Task: estimate the DFT (r2SCAN) result for CuAg3F6 (No. 14).
Answer: slope of E_g versus pressure -13.3 meV/GPa, computed volume deformation potential of the band gap a_V 1.00 eV, computed dE_g^dir/d ln V 0.47 eV, d(log moment)/d(log volume) 0.21 and incompressibility K 75.0 GPa

Task: estimate the DFT (r2SCAN) result for Sr3NF3 (No. 221).
Answer: slope of E_g versus pressure 13.6 meV/GPa, computed volume deformation potential of the band gap a_V -0.88 eV, computed dE_g^dir/d ln V -0.88 eV and incompressibility K 64.6 GPa

Task: estimate the r2SCAN+rVV10 result for Ca4Sb2S (No. 122).
Answer: slope of E_g versus pressure -2.5 meV/GPa, computed volume deformation potential of the band gap a_V 0.10 eV, computed dE_g^dir/d ln V 0.10 eV and incompressibility K 41.1 GPa

Task: estimate the r2SCAN+rVV10 result for GaCsSe3 (No. 14).
Answer: slope of E_g versus pressure -9.7 meV/GPa, computed volume deformation potential of the band gap a_V 0.15 eV, computed dE_g^dir/d ln V -0.34 eV and incompressibility K 15.3 GPa

Task: estimate the r2SCAN+rVV10 result for BaSrOTe (P4/nmm).
Answer: slope of E_g versus pressure -72.6 meV/GPa, computed volume deformation potential of the band gap a_V 3.13 eV, computed dE_g^dir/d ln V 2.99 eV and incompressibility K 43.1 GPa

Task: estimate the r2SCAN+rVV10 result for C2H9N4O4P (Cc).
Answer: slope of E_g versus pressure -63.0 meV/GPa, computed volume deformation potential of the band gap a_V 1.05 eV, computed dE_g^dir/d ln V 0.75 eV and incompressibility K 16.7 GPa

Task: estimate the DFT (r2SCAN) result for W2AgBaO8 (No. 2).
Answer: slope of E_g versus pressure 14.2 meV/GPa, computed volume deformation potential of the band gap a_V -0.74 eV, computed dE_g^dir/d ln V -0.22 eV, d(log moment)/d(log volume) -0.04 and incompressibility K 52.2 GPa

Task: estimate the DFT (r2SCAN) result for RhSrAsO6 (No. 149).
Answer: slope of E_g versus pressure 2.8 meV/GPa, computed volume deformation potential of the band gap a_V -0.29 eV, computed dE_g^dir/d ln V -0.29 eV, d(log moment)/d(log volume) 0.09 and incompressibility K 104 GPa

Q: What does DFT (r2SCAN) give for KTbCr2O8 (P212121) (remark: 4f levels left out)?
A: The slope of E_g versus pressure is 16.9 meV/GPa, the computed volume deformation potential of the band gap a_V is -0.60 eV, the computed dE_g^dir/d ln V is -0.62 eV and the incompressibility K is 35.5 GPa.

Q: What does r2SCAN+rVV10 give for BaPd2Se4 (P21/m)?
A: The slope of E_g versus pressure is -42.6 meV/GPa, the computed volume deformation potential of the band gap a_V is 1.91 eV, the computed dE_g^dir/d ln V is 1.64 eV and the incompressibility K is 44.9 GPa.

Task: estimate the r2SCAN+rVV10 result for AgC4N3 (No. 46).
Answer: slope of E_g versus pressure -63.4 meV/GPa, computed volume deformation potential of the band gap a_V 1.35 eV, computed dE_g^dir/d ln V 1.38 eV and incompressibility K 21.3 GPa

Q: What does r2SCAN+U give for CsMnF4·2H2O (C2/c)?
A: The slope of E_g versus pressure is -82.9 meV/GPa, the computed volume deformation potential of the band gap a_V is 1.67 eV, the computed dE_g^dir/d ln V is 1.67 eV, the d(log moment)/d(log volume) is 0.02 and the incompressibility K is 20.2 GPa.

Q: What does r2SCAN+U give for VO2 (No. 29)?
A: The slope of E_g versus pressure is -10.0 meV/GPa, the computed volume deformation potential of the band gap a_V is 2.34 eV, the computed dE_g^dir/d ln V is 2.52 eV, the d(log moment)/d(log volume) is 0.56 and the incompressibility K is 234 GPa.
Experimentally, VO2 (monoclinic M1, P21/c) has a bulk modulus of 213 GPa (300 K, high-pressure powder XRD).

Q: What does r2SCAN+rVV10 give for Tl5RbBr6 (No. 12)?
A: The slope of E_g versus pressure is -152 meV/GPa, the computed volume deformation potential of the band gap a_V is 3.18 eV, the computed dE_g^dir/d ln V is 3.13 eV and the incompressibility K is 20.9 GPa.

Q: What does r2SCAN+rVV10 give for Bi2Ge2Te5 (No. 160)?
A: The slope of E_g versus pressure is -75.8 meV/GPa, the computed volume deformation potential of the band gap a_V is 2.26 eV, the computed dE_g^dir/d ln V is 1.30 eV and the incompressibility K is 29.8 GPa.

Q: What does DFT (r2SCAN) give for Al6Ca10Ge9 (No. 166)?
A: The slope of E_g versus pressure is -1.9 meV/GPa, the computed volume deformation potential of the band gap a_V is 0.10 eV, the computed dE_g^dir/d ln V is -0.66 eV and the incompressibility K is 52.6 GPa.

Task: estimate the DFT (r2SCAN) result for BaLa2F8 (C2/m).
Answer: slope of E_g versus pressure 34.1 meV/GPa, computed volume deformation potential of the band gap a_V -2.36 eV, computed dE_g^dir/d ln V -2.20 eV and incompressibility K 69.4 GPa

Q: What does r2SCAN+U give for SnTiMn2O6 (No. 146)?
A: The slope of E_g versus pressure is 3.2 meV/GPa, the computed volume deformation potential of the band gap a_V is -0.59 eV, the computed dE_g^dir/d ln V is -0.52 eV, the d(log moment)/d(log volume) is 0.08 and the incompressibility K is 184 GPa.

Task: estimate the DFT (r2SCAN) result for half-Heusler SnAuY.
Answer: slope of E_g versus pressure 8.2 meV/GPa, computed volume deformation potential of the band gap a_V -0.73 eV, computed dE_g^dir/d ln V -7.96 eV and incompressibility K 88.9 GPa

Q: What does DFT (r2SCAN) give for Ca2Sr2BaF10 (No. 139)?
A: The slope of E_g versus pressure is 30.8 meV/GPa, the computed volume deformation potential of the band gap a_V is -2.33 eV and the incompressibility K is 75.7 GPa.

Q: What does DFT (r2SCAN) give for CuHg2BS4 (I-4)?
A: The slope of E_g versus pressure is 40.1 meV/GPa, the computed volume deformation potential of the band gap a_V is -3.23 eV, the computed dE_g^dir/d ln V is -3.23 eV and the incompressibility K is 80.6 GPa.

Q: What does r2SCAN+rVV10 give for Cs2Te5 (No. 63)?
A: The slope of E_g versus pressure is -115 meV/GPa, the computed volume deformation potential of the band gap a_V is 2.01 eV, the computed dE_g^dir/d ln V is 2.01 eV and the incompressibility K is 17.5 GPa.

Q: What does DFT (r2SCAN) give for ZrGaCuS3 (No. 63)?
A: The slope of E_g versus pressure is -150 meV/GPa, the computed volume deformation potential of the band gap a_V is 5.94 eV, the computed dE_g^dir/d ln V is 5.15 eV and the incompressibility K is 39.6 GPa.

Task: estimate the DFT (r2SCAN) result for Cd2GeAs4 (No. 62).
Answer: slope of E_g versus pressure 79.2 meV/GPa, computed volume deformation potential of the band gap a_V -3.89 eV, computed dE_g^dir/d ln V -4.30 eV and incompressibility K 49.1 GPa

Q: What does r2SCAN+rVV10 give for defect chalcopyrite In2CdTe4 (No. 82)?
A: The slope of E_g versus pressure is 23.1 meV/GPa, the computed volume deformation potential of the band gap a_V is -0.66 eV, the computed dE_g^dir/d ln V is -0.66 eV and the incompressibility K is 28.6 GPa.

Task: estimate the DFT (r2SCAN) result for RhCs2F6 (No. 139).
Answer: slope of E_g versus pressure -32.1 meV/GPa, computed volume deformation potential of the band gap a_V 0.57 eV, computed dE_g^dir/d ln V 0.41 eV, d(log moment)/d(log volume) 0.01 and incompressibility K 17.7 GPa

Q: What does DFT (r2SCAN) give for RuSrO3 (No. 12)?
A: The slope of E_g versus pressure is 0.0 meV/GPa, the computed volume deformation potential of the band gap a_V is 0.00 eV, the computed dE_g^dir/d ln V is -0.45 eV and the incompressibility K is 130 GPa.
Experimentally, RuSrO3 (Pnma) has a bulk modulus of 171.7 GPa (polycrystal, 97% dense, ultrasonic pulse-echo).

Q: What does DFT (r2SCAN) give for Cr2PbRb2O8 (No. 166)?
A: The slope of E_g versus pressure is 0.7 meV/GPa, the computed volume deformation potential of the band gap a_V is -0.03 eV, the computed dE_g^dir/d ln V is 0.94 eV and the incompressibility K is 43.1 GPa.

Q: What does r2SCAN+rVV10 give for Ag3Ga3SiSe8 (P-4)?
A: The slope of E_g versus pressure is 54.3 meV/GPa, the computed volume deformation potential of the band gap a_V is -2.75 eV, the computed dE_g^dir/d ln V is -3.12 eV and the incompressibility K is 50.5 GPa.

Q: What does r2SCAN+U give for Ta2Mn4O9 (No. 9)?
A: The slope of E_g versus pressure is -34.7 meV/GPa, the computed volume deformation potential of the band gap a_V is 5.56 eV, the d(log moment)/d(log volume) is 0.09 and the incompressibility K is 160 GPa.
Experimentally, Ta2Mn4O9 (P-3c1) has a bulk modulus of 153.3 GPa (powder, high-pressure synchrotron XRD).

Q: What does DFT (r2SCAN) give for Sr2Ti2SbAsOF2 (I4mm)?
A: The slope of E_g versus pressure is 7.8 meV/GPa, the computed volume deformation potential of the band gap a_V is -0.56 eV, the computed dE_g^dir/d ln V is -0.53 eV, the d(log moment)/d(log volume) is 1.16 and the incompressibility K is 71.5 GPa.

Task: estimate the DFT (r2SCAN) result for Mg2SiO4 (No. 36).
Answer: slope of E_g versus pressure 55.6 meV/GPa, computed volume deformation potential of the band gap a_V -10.5 eV, computed dE_g^dir/d ln V -10.5 eV and incompressibility K 189 GPa
In experiments on Mg2SiO4 (forsterite, Pnma), the bulk modulus is 129.5 GPa.